DFT results

Formula  Space group  System  Theory  Result  experiment
W2AlSi3  P4mm  -  r2SCAN meta-GGA  α_sol (flat surface) 57 %; light transmittance τv of a layer of thickness 200 nm under daylight illumination 0.00 %; −ε1/ε2 at 555 nm 0.00; reflectance R at λ = 555 nm 41 %; polarised reflectance contrast ΔR at 555 nm 6 points  -
GaAlSb2  R3m  -  r2SCAN meta-GGA  me* 0.07 m0  -
rock-salt HfC  Fm-3m  -  PBEsol with spin-orbit coupling  signed inversion gap at the PBEsol level (positive if normal, negative if inverted) -2.05 eV  -
ScInO3  R-3  -  HSE06 hybrid DFT  BTE-calculated a-axis lattice thermal conductivity κL at T = 300 K at the HSE06 level 11.07 W/mK; lattice thermal conductivity along the b axis at 300 K from the Boltzmann transport equation with HSE06 11.07 W/mK; κL along c at 300 K (HSE06, phonon BTE) 10.74 W/mK; mean free path above which phonons carry half of the heat at 300 K (Boltzmann transport, HSE06) 91.3 nm; average isotopically pure lattice thermal conductivity at 300 K (BTE, HSE06) 10.97 W/mK; relative contribution of four-phonon processes to the scattering of heat-carrying modes at 300 K, from the Boltzmann transport equation with HSE06 3.9 %  -
Fe4Pt5  I4/mmm  -  r2SCAN meta-GGA  average interband ε2 from 800 to 2500 nm 37.3; ⟨σ_abs⟩/V over the 700–1350 nm band for a small sphere in H₂O 3.9 μm² per μm³; ⟨σ_abs⟩/V over the 400–700 nm band for a small sphere in H₂O 11.1 μm² per μm³  -
La5AsTe4  Immm  -  r2SCAN meta-GGA  electrical resistivity of a square nanowire 8 nm wide at 300 K (r2SCAN) 38.4 μΩ·cm  -
CsTlO2  P63/mmc  -  r2SCANh  theoretical minimum direct band gap 2.22 eV; theoretical Eg^SOC 2.10 eV; density ρ 8.51 g/cm3  -
BaAu3Cd2  Cmcm  (221) surface  r2SCAN meta-GGA  vacuum work function 3.50 eV  -
PrRhIn4  Cmcm  -  r2SCAN+rVV10  shear elastic modulus 34 GPa; Young's modulus of elasticity 89 GPa  -
cubic MgZrF6  -  -  HSE06 hybrid DFT  theoretical minimum direct band gap 9.14 eV  -
KCuS  Pnma  -  r2SCAN+rVV10  formation enthalpy -0.83 eV/atom  -
BaMnAsF  P4/nmm  (201) surface  r2SCAN meta-GGA  surface energy per unit area 0.83 J/m^2  -
Sc6As3Se2  C2/m  spin-orbit: if heavy  r2SCAN meta-GGA  line resistivity at 8 nm linewidth and 300 K (square cross-section, r2SCAN with any spin-orbit coupling correction) 51.7 μΩ·cm; weight resistivity due to phonon scattering (T = 300 K) 158.7 μΩ cm g/cm³  -
GaSiO3  P-31m  -  r2SCAN meta-GGA  maximum directional lattice thermal conductivity at 300 K from the Boltzmann transport equation with r2SCAN 49.65 W/mK  -
BaIn5  P6/mmm  -  r2SCAN meta-GGA  superconducting gap variation over the Fermi surface (r2SCAN) 23 %; coherence length ξ of the defect-free superconductor calculated with the r2SCAN functional 96 nm; defect-free London length λL with the r2SCAN functional 52 nm; λep⟨(ħω)²⟩ with the r²SCAN functional 64 meV²; ω_log (r2SCAN) 5.9 meV  -
tsumoite (BiTe)  -  -  DFT (PBEsol)  formation enthalpy -0.19 eV/atom  formation enthalpy -34 kJ/mol (298 K, EMF of concentration cells)